1. ZrMnBe (space group Imma): r2SCAN+rVV10 ΔHf -0.1 eV/atom
2. Li2Pt (space group P6/mmm): r²SCAN cell volume per atom 13 Å3/atom [experiment: volume = 13.46 Å³/atom (diffraction)]
3. Cs2ZrCl6 (space group Fm-3m): r2SCAN with spin-orbit coupling energy gap from the r2SCAN meta-GGA with spin-orbit interaction 4.03 eV [experiment: Cs2ZrCl6 (Fm-3m): optical gap = 4.77 eV (nanostructure, UV-visible absorption onset)]
4. SnVO4 (space group Cmmm): r2SCAN+U maximum atomic magnetic moment μ_max 0.83 Bohr magnetons, net magnetization 0.18 T, energy change from FM to the most stable non-FM ordering 1 meV per magnetic atom
5. La2Nd3Ta5O20 (space group Cmc21): r2SCAN+rVV10 cell volume per atom 13 Å3/atom
6. RbKCoO3 (space group Ama2): r2SCAN+U ΔHf -1.4 eV/atom
7. Li5ON (space group P-6m2): r²SCAN cell volume per atom 11 Å3/atom
8. Mn2B6O11 (space group P4bm), double counting: following, kelvin: 600: PBEsol+DMFT at 600 K, paramagnetic calculated energy gap of the paramagnetic state from dynamical mean-field theory 6.6 eV, largest persistent on-site moment along one axis in the paramagnetic DMFT solution 4.9 Bohr magnetons, maximum DMFT instantaneous local moment √⟨m_z²⟩ 4.89 Bohr magnetons
9. PbPt2I6 (space group C2/m): HSE06 calculated band-gap energy 1.9 eV
10. GdPdAgIn (space group F-43m): r²SCAN G 19 GPa, Young's modulus 54 GPa
11. Cs5Ni4O9 (space group Immm): r²SCAN cell volume per atom 23 Å3/atom
12. Sr2FeInO5 (space group Ima2): r2SCANh cell volume per atom 15 Å3/atom